Computed values

Compound; Symmetry; System; Theory; Remark; Mean atomic volume [Å^3/atom]; observed
WTe2; R3m; -; r²SCAN+rVV10; -; 25.9; -
ZrTaTi2Si4; Pmmm; -1.2% biaxial strain in the (100) plane; PBEsol; -; 15.2; -
MoSSe; P-6m2; (0001) plane strained biaxially by +1%; PET-OMAD-S+D3(BJ) (machine-learned potential); -; 17.7; -
Nb3HfO8; C222; -; PBEsol; -; 12.2; -
cubic perovskite cesium magnesium fluoride; -; uniaxial [111] strain of -1.5%; PBEsol; -; 14.5; -
ordered In0.5Ga0.25Al0.25N; I-4; -; GFN1-xTB (tight binding); -; 14.7; -
Ge5C3; Amm2; P = 5 GPa; SCAN; -; 14.3; -
FeMgCaH6; F-43m; -; PBEsol; -; 8.2; -
diopside (calcium magnesium metasilicate); C2/c; uniaxial [010] strain of +1.5%; PBE; -; 11.5; unstrained CaMgSi2O6 (C2/c): volume = 10.98 Å³/atom (diffraction)
L12 Co3Ti; -; -; WC; doubtful; 11.1; volume = 11.38 Å³/atom (diffraction)
SnCdCaH2; P3m1; -; MACE-MPA-0 (machine-learned potential); -; 18.0; -
AlGa4InP6; R3; (0001) plane strained biaxially by +1%; GFN1-xTB (tight binding); -; 23.0; -
AlCu2Rh; P4/mmm; -; PBE; -; 13.0; -
PbSrTa2O6; P4/mmm; +0.75% biaxial strain in the (110) plane; PET-OMAD-S (machine-learned potential); -; 13.2; -
Cd3Mg3S5Se; P3m1; -; SevenNet-l3i5 (machine-learned potential); -; 25.3; -
Pt6GeSi2; P-6; -; PBE; -; 15.2; -
NbHfPb2O6; R3m; P = 9 GPa; PBEsol; -; 13.0; -
H2Sb2HfO6; P-3m1; -; CHGNet 0.3.0+D3(BJ) (machine-learned potential); doubtful: it relaxed to a cell whose proportions differ from the given one's by over 8%; 13.9; -
Mg3ZnSe4; R-3m; at 6 GPa; PET-OMAD-S (machine-learned potential); -; 18.3; -
Fe2CrP12; P2_1/c; -; PBE; -; 14.9; -
berlinite-type gallium orthophosphate; -; (0001) plane strained biaxially by -1.5%; SevenNet-0+D3(BJ) (machine-learned potential); -; 12.7; unstrained GaPO4 (P3121): volume = 12.60 Å³/atom (173 K, diffraction)
Hf2ZrC3; Cmcm; -; PBE; -; 12.8; -
Al3As2Sb; P3m1; -; r²SCAN+D3(BJ); -; 24.7; -
PtAu4; Immm; -; PBEsol; -; 16.6; -
La2Ru6InSi3; Pmm2; -; MACE-MPA-0 (machine-learned potential); doubtful: it relaxed to a cell whose proportions differ from the given one's by over 8%; 18.3; -
Pb3Ge3WO12; R3; (0001) plane strained biaxially by +2%; PBEsol; -; 17.5; -
Hf6CN3; Pm; -1.5% biaxial strain in the (100) plane; PBEsol; -; 13.4; -
AgTe3; R3m; -; AM05; -; 27.5; volume = 28.44 Å³/atom (diffraction)
NiPdSi; P-62m; -; r2SCAN; -; 12.4; -
CdSnO2; Pm; -; rev-vdW-DF2; -; 18.0; -
ordered Sc0.625Al0.125In0.25N; P2; (001) plane strained biaxially by -1.5%; PBEsol; -; 11.0; -
cesium strontium fluoride; R-3c; -; PET-MAD-S 1.6 (machine-learned potential); -; 21.5; -